formula; space group; functional; remark; result; measured
C14 TiCr₂; -; r2SCANh; -; volume per atom 13 A^3/atom; volume 14.05 Å³/atom (diffraction)
C49 ZrSi₂; -; RPBE; -; volume per atom 17 A^3/atom; volume 16.71 Å³/atom (diffraction)
Nd₂Te₃; Pnma; revTPSS; -; volume per atom 32 A^3/atom; volume 31.72 Å³/atom (153 K, diffraction)
xenotime YPO₄; -; r²SCAN; -; E_f -3.3 eV/atom; -
Cs₂HgCl₄; Pnma; HSE06+D3; -; volume per atom 34 A^3/atom; volume 35.76 Å³/atom (295 K, diffraction)
TlAsSe₂; P2₁/c; r2SCAN, corrected for spin-orbit coupling; -; calculated minimum direct energy gap 1.25 eV; -
ZrI3; Pmmn; RPBE; it relaxed far from the starting structure; E_f -1.0 eV/atom; ZrI3 (phase not stated): formation enthalpy -397.48 kJ/mol (298 K)
MnWO4; P2/c; revPBE; without LO-TO splitting; highest Γ-point phonon frequency 797 1/cm; highest zone-centre phonon 885 cm⁻¹ (Raman and IR spectroscopy)
Ba3InS4Cl; I4/mcm; HSE; -; "a 8.405 angstrom; length of lattice vector c 14.463 angstrom"; a = 8.361, c = 14.381 Å (296 K, diffraction)
Sr₂Nb₂O₇; Cmc2₁; PBE+D3; -; "a 3.964 angstrom; lattice constant b 26.796 angstrom; length of lattice vector c 5.742 angstrom"; a = 3.933, b = 26.726, c = 5.683 Å (on the paper's own axes)
powellite (CaMoO₄); -; SCAN; -; "second-order elastic constant C33 129 GPa; second-order elastic constant C44 36.9 GPa; second-order elastic constant C66 43.5 GPa"; C33 126.5 GPa (tetragonal, single crystal, 298 K), C44 36.9 GPa (tetragonal 4/m, single crystal), C66 45 GPa (tetragonal 4/m, single crystal)
In4Se3; Pnnm; optB88-vdW; -; "longitudinal sound velocity 2.98 km/s; S-wave velocity VS 1.66 km/s; Debye temperature θD 177 K"; longitudinal speed of sound 3.15 km/s (polycrystal, ultrasonic measurement), transverse speed of sound 1.81 km/s (polycrystal, ultrasonic measurement), Debye temperature 198 K (from elastic constants, ultrasonic pulse-echo)
Li₂In₂SiSe₆; Cc; GGA-PBE; -; "a 12.879 angstrom; lattice constant b 7.526 angstrom; length of lattice vector c 12.812 angstrom; lattice parameter β 109.84 °"; a = 12.621, b = 7.379, c = 12.58 Å (single crystal, 296 K, single-crystal diffraction, on the paper's own axes)
cubic double perovskite Sr₂AlNbO₆; -; r2SCAN0; -; static εr 24; static permittivity 19 (ceramic, at 8.3 GHz, sintered in oxygen)
NdB₄; P4/mbm; vdW-DF-cx; -; E_f -0.6 eV/atom; formation enthalpy -266 kJ/mol (give or take 0.016, at 298 K)
enargite-type Cu₃PS₄; -; r2SCANh; -; "a 7.236 angstrom; lattice constant b 6.296 angstrom; length of lattice vector c 6.043 angstrom"; a = 7.289, b = 6.334, c = 6.083 Å (single crystal, 296 K, single-crystal XRD, on the paper's own axes)
Rb2Zn3(SeO3)4; P21/c; r2SCANh; -; volume per atom 18 A^3/atom; volume 17.32 Å³/atom (293 K, diffraction)
rock-salt PbTe; Fm3̄m; HSE06+D3; -; "highest vibrational frequency at Γ including longitudinal-transverse optical splitting 125 1/cm; long-wavelength LO phonon frequency ωLO 125 1/cm"; zone-centre LO phonon 114 cm⁻¹ (NaCl type, 300 K)
diopside (CaMgSi₂O₆); C2/c; r²SCAN; -; "shear modulus (isotropic average) 73.6 GPa; isotropic Young's modulus 182 GPa; isotropic Poisson ratio ν 0.237; second-order elastic constant C11 214 GPa; second-order elastic constant C12 74.9 GPa; second-order elastic constant C13 59.2 GPa"; shear modulus 63.7 GPa (diopside), Young's modulus 160.3 GPa (diopside, isotropic mean value for mineral), Poisson's ratio 0.26 (diopside)
chalcopyrite CuInSe₂; I4̄2d; r2SCAN0; -; E_f -0.7 eV/atom; formation enthalpy -200 kJ/mol
rock-salt YbSe; -; GGA-PBE; -; "shear modulus (isotropic average) 38.8 GPa; isotropic Young's modulus 92.5 GPa; isotropic Poisson ratio ν 0.193; second-order elastic constant C11 131 GPa; second-order elastic constant C12 10.0 GPa; second-order elastic constant C13 10.0 GPa"; -
spinel LiTi₂O₄; -; r²SCAN; -; E_f -3.1 eV/atom; -
spinel MnCr₂S₄; -; HSE; -; "site-resolved spin magnetic moment of Mn 4.30 μ_B; site-resolved spin magnetic moment of Cr 2.93 μ_B"; ordered moment 4.7 μB (for Mn, at 4.2 K, by neutron diffraction), ordered moment 3 μB (for Cr, at 4.2 K, by neutron diffraction)
BaFe₂Se₃; Pnma; GGA-PBE; -; "longitudinal sound velocity 3.07 km/s; S-wave velocity VS 1.67 km/s; Debye temperature θD 187 K"; Debye temperature 435 K (powder, from Debye-model fit to temperature dependence of 57Fe centre shift, Mössbauer centre shift)